DFT results

1. Ti3Sn (Cmcm): HSE06 V/N 18 A^3/atom
2. Au2BaP4 (I4/mmm): MACE-MPA-0 (machine-learned potential) V/N 23 A^3/atom [expt.: Au2BaP4 (Fddd): volume 22.54 Å³/atom (293 K, diffraction)]
3. GaInN4Sc2 (Cmmm): r2SCAN V/N 11 A^3/atom
4. NaSnH (Ama2): PET-OMAD-S (machine-learned potential) V/N 21 A^3/atom
5. CdSe (R3m): SCAN+rVV10 V/N 28 A^3/atom [expt.: CdSe (P63mc): volume 28.05 Å³/atom (diffraction)]
6. Au2GeS3 (Cc): SevenNet-0 (machine-learned potential) (remark: doubtful: it relaxed to a cell whose proportions differ from the given one's by over 8%) V/N 25 A^3/atom
7. BeTe2Zn (Pmn21), uniaxial strain ε = +2.4% along [001]: PET-MAD-S 1.6+D3(BJ) (machine-learned potential) V/N 25 A^3/atom
8. GaHfMgZn (Pmmm), +2.25% biaxial strain parallel to (010): r2SCAN+SOC V/N 18 A^3/atom
9. KRbNaInF6 (F-43m): r2SCAN V/N 16 A^3/atom
10. BiTe4Tl3 (I4/mmm): r2SCAN+SOC V/N 34 A^3/atom
11. CdHgSe7Zn5 (R3m): CAM-B3LYP V/N 25 A^3/atom
12. RbSi (P-62m): r2SCAN V/N 47 A^3/atom [expt.: RbSi (P-43n): volume 34.66 Å³/atom (293 K, diffraction)]